Formula, Symmetry, System, Functional, Remark, Result, measured
LaPd2Ge2, I4/mmm, +2% uniaxial strain along [100], r²SCAN, -, theoretical electronic band gap 0.00 eV, "unstrained LaPd2Ge2 (I4/mmm): band gap 0 eV (a metal, no gap)"
rhombohedral MoZrN2, "R-3m, rhombohedral", 5 GPa, PBEsol, -, density of electronic states g(E) within roughly 0.2 eV on either side of the Fermi level 0.515 states/eV per atom; average v_F 5.041 10⁵ m/s, -
moissanite-6H (silicon carbide), -, -, GFN1-xTB (tight binding), -, VRH shear modulus G 135.7 GPa; Young's modulus (Voigt–Reuss–Hill average) 333.2 GPa; relative energy vs. the P-6m2 polymorph -401.7 meV/atom; Poisson's ratio (Hill) 0.228; H_V (empirical estimate) 20.49 GPa, "shear modulus 183 GPa (α (mainly 6H), ceramic, pressureless sintered with B, residual graphite, density 3.163 g/cm3, ultrasonic wave speeds), Young's modulus 450 GPa (6H, approximate value), Poisson's ratio 0.17 (6H), Knoop hardness 2480 kgf/mm², or 24.32 GPa (6H)"
Mn3CoSi4, R3, -3% uniaxial strain along [0001], WC, -, theoretical electronic band gap 0.00 eV, -
trigonal AlBN2, "P3m1, trigonal", 16 GPa, PBE, -, electron effective mass m* 0.49 mₑ, -
CdZnP2S6, C2, -1% biaxial strain in the (001) plane, HSE06@PBE, -, theoretical direct band gap 3.574 eV, -
orthorhombic cobalt digermanide (CoGe2), "Cmce, orthorhombic", 2 GPa, PET-OMAD-S (machine-learned potential), -, volume 13.8 Å^3/atom, -
orthorhombic silver copper sulfide (AgCuS), "Cmcm, orthorhombic", -, LDA, doubtful: it relaxed to a cell whose proportions differ from the given one's by over 8%; without LO-TO splitting, highest phonon wavenumber at q = 0 (without LO–TO splitting) 331 cm-1, -
tetragonal AlFe2Mo, "I4/mmm, tetragonal", -1.5% equibiaxial strain in (001), PBE, -, strain perpendicular to the (001) plane 1.288 %, -
Na3Cl2Br, P-6m2, +3% biaxial strain in the (0001) plane, GW (G₀W₀@PBE), -, theoretical electronic band gap 6.53 eV, -
PdAu5Al6, C2/m, -, PBEsol, -, average distance from the Au site to its 8 nearest neighbors 2.734 angstrom, -
rhombohedral ordered Sb2S1.5Te1.5, "R3m, rhombohedral", -, PBE+D3(BJ), -, volume 27.2 Å^3/atom, -
MoAs, I41md, -, HSE06, -, theoretical electronic band gap 0.00 eV, -
tetragonal bismuth vanadate (BiVO4), "P4/nbm, tetragonal", +1% equibiaxial strain in (001), PBEsol, -, theoretical electronic band gap 1.36 eV, -
rhombohedral FeAlBi2O6, "R3, rhombohedral", keeping the Bi2RuFeO6 lattice, r²SCAN, -, total magnetic moment per atom 0.50 Bohr magnetons per atom, -
trigonal AlGaInP3, "P3m1, trigonal", -, PBEsol, -, S-wave velocity of the polycrystalline material 3.305 km/s; Debye temperature (elastic) 391.3 K, -
orthorhombic HfGeSi2O8, "Imm2, orthorhombic", 5 GPa, PBEsol, -, electron effective mass m* 0.39 mₑ, -
cubic AlBiY2O6, "Fm-3m, cubic", -, PET-OMat-S (machine-learned potential), -, volume 13.5 Å^3/atom, -
rhombohedral AlGa5N6, "R3, rhombohedral", +1% [0001] uniaxial strain, GW (G₀W₀@PBEsol), -, theoretical direct band gap 3.465 eV, -
thortveitite-type Mg2As2O7, C2/m, -1% biaxial strain in the (001) plane, PBEsol, -, energy relative to the unstrained structure 0.969 meV/atom; mean in-plane normal stress in the tension-positive convention -1.329 GPa, -
LaErPAs, R3m, "+1.5% uniaxial strain along [0001], other dimensions held", PBE, -, nearest-neighbor distance averaged over all atoms 2.940 angstrom; shortest P nearest-neighbour distance 2.904 angstrom; maximum first-shell P–neighbour separation r_max 3.000 angstrom, -
monoclinic CdSnO2, "Cm, monoclinic", -, SevenNet-l3i5 (machine-learned potential), doubtful: it includes the strain energy of another functional's geometry, formation energy -1.02 eV/atom, -
NaCl-type mercury selenide, -, -, r²SCAN, -, bulk modulus B_0 67 GPa, HgSe (F-43m): bulk modulus 48.3 GPa
Hf4SSe7, Cm, +2.4% biaxial strain in the (100) plane, PBE0@PBE, -, theoretical electronic band gap 1.86 eV, -
AlP, P63/mmc, -, PBEsol, -, theoretical density 2.478 g/cm3; nearest-neighbor distance averaged over all atoms 2.347 angstrom; a-axis lattice constant 4.065 angstrom; lattice constant c 5.427 angstrom; average distance from the P site to its 5 nearest neighbors 2.494 angstrom, "AlP (zincblende, F-43m): density 2.42 g/cm³ (298 K)"
tetragonal Sn2Pb3O7, "I4/mmm, tetragonal", 5 GPa, PBEsol, -, relative change in volume ΔV/V_0 -3.249 %, -
trigonal selenium, "P3_221, trigonal", 4.5 GPa, r2SCAN+D3(BJ), -, volume 22.6 Å^3/atom, Se (P3121) at ambient pressure: volume 26.10 Å³/atom (diffraction)
orthorhombic RbCsSiBrI5, "Imm2, orthorhombic", -, r²SCAN, -, volume 41.0 Å^3/atom, -
orthorhombic PtHfSi, "Pnma, orthorhombic", "+3.6% biaxial strain in (001), no Poisson relaxation", PET-MAD-S 1.6 (machine-learned potential), -, energy relative to the unstrained structure 47.15 meV/atom; mean in-plane normal stress in the tension-positive convention 12.25 GPa, -
tetragonal Ta3W4, "I4mm, tetragonal", -, PBEsol, -, formation energy 0.29 eV/atom, -
W4Cr, R-3m, -, PBEsol, -, volume 14.9 Å^3/atom, -
trigonal TiZrHfN3, "P3m1, trigonal", -, r2SCAN+rVV10, doubtful: it includes the strain energy of another functional's geometry, formation energy -2.04 eV/atom, -